DFT results

## In4AsP3 (space group P63mc)
G₀W₀@r²SCAN (with r²SCAN's spin-orbit coupling added) results
calculated least direct gap by G0W0 with spin-orbit coupling: 1.18 eV
calculated excess of the least direct gap over the band gap by G0W0 with spin-orbit coupling: 0.00 eV

## ordered Cs<sub>0.5</sub>Rb<sub>0.5</sub>KPdP<sub>2</sub> (space group Amm2)
r²SCAN+rVV10 results
bulk modulus: 29 GPa

## Cs2PtTe2 (space group Immm)
r²SCAN+rVV10 results
formation energy: -0.98 eV per atom

## GaTaO<sub>4</sub> (space group Cmmm)
r²SCAN results
electronic permittivity: 4.68
lowest optical vibration at Γ: 89 cm⁻¹
highest vibration at Γ, with the longitudinal shift: 838 cm⁻¹
lowest polar vibration: 89 cm⁻¹
static birefringence: 4.06

## ordered HgSe<sub>0.2</sub>S<sub>0.8</sub> (space group P3m1)
r²SCAN+rVV10 results
volume: 26.3 Å³ per atom

## BiScO<sub>3</sub> (space group R3c)
HSEsol results
volume: 13.4 Å³ per atom
measured: BiScO3 (C2): volume = 13.73 Å³/atom (diffraction)

## Pb2CoTeO6 (space group P21/c)
r²SCAN+U results
net magnetic moment: 0.00 μB per atom

## MgNbB<sub>4</sub> (space group P6/mmm)
GGA-PBEsol results
calculated band gap: 0.00 eV

## WMo<sub>2</sub>S<sub>6</sub> (space group Cmcm), temperature: 300
Boltzmann equation in r²SCAN+rVV10 results
remark: relaxed again to a volume 8% larger than its try's
mean lattice thermal conductivity at 300 K by the Boltzmann equation in r2SCAN: 46.96 W/(m K)
lattice thermal conductivity in r2SCAN with dispersion forces at 300 K in the worst direction: 3.35 W/(m K)
ratio of the best direction's lattice thermal conductivity to the worst's at 300 K by the Boltzmann equation in r2SCAN: 20.85
mean width of the phonons, as a share of their frequency, in r2SCAN with dispersion forces at 300 K: 0.2 %
share of the lattice thermal conductivity that is tunnelling between modes at 300 K by the Boltzmann equation in r2SCAN: 0.22 %

## BaOsIrB<sub>2</sub> (space group I-4m2), gap: HSE06, wavelength: 248, period: 100, width: 30, height: 150
an index that was given by hand results
remark: with an index that was given by hand
wire-grid extinction ratio at 248 nm: 51.0 dB
wire-grid transmittance at 248 nm: 41 %
film's refractive index n at 248 nm: 2.75
film's extinction coefficient k at 248 nm: 1.69

## Na<sub>2</sub>LaAg(BO<sub>3</sub>)<sub>2</sub> (space group P2<sub>1</sub>/c)
Boltzmann equation in r²SCAN results
mean width of the phonons, as a share of their frequency, in r2SCAN at 300 K: 10.0 %

## Cd<sub>2</sub>ZnGaSi<sub>2</sub>As<sub>5</sub>Se (space group P1)
HSEsol results
volume: 23.1 Å³ per atom

## Mn<sub>4</sub>Al<sub>3</sub>Si<sub>5</sub> (space group P4mm)
r²SCAN results
formation energy: -0.25 eV per atom

## NiPt<sub>3</sub>Si<sub>4</sub>(001) surface (space group P2<sub>1</sub>/m), non-spin-polarized
r²SCAN results
work function: 4.95 eV

## Al3CrZr24N32 (space group I4/mmm)
r²SCAN results
remark: the magnetic order is undecided
net magnetic moment: 0.05 μB per atom

## KNa<sub>8</sub>V<sub>3</sub>O<sub>3</sub>S<sub>9</sub> (space group P2<sub>1</sub>)
HSE06 results
density: 2.23 g/cm³
energy above competing phases: 9 meV/atom

## MgZn4Se5 (space group P3m1)
r²SCAN results
calculated band gap: 1.99 eV

## MgAuSeI (space group Pmc2<sub>1</sub>)
HSEsol results
volume: 31.8 Å³ per atom

## La<sub>2</sub>O<sub>2</sub>Te (space group I4/mmm), temperature: 300
r²SCAN results
lattice thermal conductivity along c at 300 K by the Boltzmann equation in r2SCAN: 3.89 W/(m K)

## RhPS (space group Pca2<sub>1</sub>)
r²SCAN+rVV10 results
bulk modulus: 177 GPa

## ordered Sn<sub>0.5</sub>Ge<sub>0.5</sub>Te (space group R3m)
HSE06 results
calculated band gap: 0.50 eV

## K3Na2AlGe2S8 (space group P1)
HSE06 results
calculated least direct gap: 3.76 eV

## pyrochlore-type Sc<sub>2</sub>Si<sub>2</sub>O<sub>7</sub>(331) surface
r²SCAN+rVV10 results
surface energy: 2.00 J/m²

## Sc<sub>2</sub>PdGa<sub>8</sub> (space group P4/mmm)
r²SCAN, from the Fermi surface results
mean plasma frequency: 5.38 eV